Simulation summary

HSEsol run on LiCrF4 (P2/m) finished: computed band gap Eg = 4.99 eV
HSE06 run on B2 TiZn finished: computed band gap Eg = 0.00 eV
LAK run on orthorhombic SiP (Cmc2_1, orthorhombic), ultrathin sheet, 2 layers thick finished: computed band gap Eg = 2.07 eV [experiment: bulk SiP (Cmc21): band gap 1.71 eV]
HSE06@PBE run on chalcopyrite LiGaTe2 finished: computed band gap Eg = 2.39 eV [experiment: band gap 2.31 eV (chalcopyrite)]
GLLB-SC run on B1 CaSe finished: computed band gap Eg = 4.14 eV [experiment: band gap 3.85 eV]
HSE06@PBE run on Al2BP3 (I-4m2, tetragonal), (100) surface plane, d_slab = 7.2 Å finished: computed band gap Eg = 1.02 eV
PBE0@PBE run on zinc-blende CdS (F-43m) finished: computed band gap Eg = 2.64 eV [experiment: band gap 2.5 eV]
HSE06@PBE run on InAlO3 (R32) finished: computed band gap Eg = 4.17 eV
LDA run on Hg4TeSe3 (P-43m) finished: computed band gap Eg = 0.00 eV
PBEsol run on PaPt3 (P63/mmc), (0001) surface, 10.1 Å film finished: computed band gap Eg = 0.00 eV
PBE0@PBE run on Ga2PAs (P3m1, trigonal) finished: computed band gap Eg = 2.30 eV [experiment: Ga2PAs (alloy, F-43m): band gap 2.0 eV (300 K)]
HSE06 run on YSb, (001)-oriented film, roughly 9 Å in thickness, outermost Y sites occupied by Lu finished: computed band gap Eg = 0.00 eV
PBEsol run on MgScAlO4 (R3m), (11-20) surface, 6.5 Å film finished: computed band gap Eg = 3.69 eV
SCAN run on B1 MgS, (001) surface plane, d_slab = 7.8 Å finished: computed band gap Eg = 3.40 eV
PBE0 run on AlInPAs (Pm, monoclinic) finished: computed band gap Eg = 2.56 eV
PBEsol+D3(BJ) run on C14 CaMg2 finished: computed band gap Eg = 0.00 eV
PBE run on gamma-CuTi-type TiAg, (100) surface plane, d_slab = 7.3 Å finished: computed band gap Eg = 0.00 eV
PBE run on InGa3As2Sb2 (P3m1, trigonal), (11-20) surface plane, d_slab = 8.6 Å finished: computed band gap Eg = 0.95 eV
PBE+D3 run on Al5P3As2 (Imm2), (100) surface, 5.9 Å film finished: computed band gap Eg = 0.28 eV
PBE run on Nb2WMo2 (I4/mmm, tetragonal), (101) surface plane, d_slab = 9.4 Å finished: computed band gap Eg = 0.00 eV
HSE06@PBE run on Al2PAs (R3m, rhombohedral), (11-20) surface plane, d_slab = 4.0 Å finished: computed band gap Eg = 2.87 eV
PBEsol run on CrMnTe2 (P-3m1, trigonal), (11-20) surface plane, d_slab = 4.1 Å finished: computed band gap Eg = 0.00 eV
r2SCAN run on 2H-WTe2, ultrathin sheet, 1-layer slab finished: computed band gap Eg = 1.20 eV [experiment: WTe2 (1T' monolayer, Pmn21): band gap 0.06 eV (monolayer, film, doped, ARPES)]
HSE06 run on Cs2PtH3F3 (Fmm2) finished: computed band gap Eg = 3.92 eV
SCAN run on Te (P3_121, trigonal), (0001) surface plane, d_slab = 4.0 Å finished: computed band gap Eg = 0.00 eV [experiment: bulk Te (hexagonal, P3121): band gap 0.33 eV]
PBEsol run on RuIrGaAl (P4mm, tetragonal), (110) surface plane, d_slab = 4.2 Å finished: computed band gap Eg = 0.00 eV
PBE run on Mg2SnSiN4 (I-4) finished: computed band gap Eg = 2.02 eV
HSE06@PBE run on Cs2KRbS6 (Cm, monoclinic), (010) surface plane, d_slab = 11.4 Å finished: computed band gap Eg = 2.53 eV
HSE06@PBE run on Ge3SSeTe (Cm, monoclinic), (010) surface plane, d_slab = 4.0 Å finished: computed band gap Eg = 1.43 eV
HSE06@PBE run on 2H-SnS2, ultrathin sheet, 4 layers thick finished: computed band gap Eg = 2.36 eV [experiment: SnS2 (P-3m1): band gap 2.27 eV (monolayer)]
PBE+D3(BJ) run on InGaSSe (Cm, monoclinic), ultrathin sheet, 2 layers thick finished: computed band gap Eg = 1.41 eV
RPBE run on cubic CsHgCl3 finished: computed band gap Eg = 0.00 eV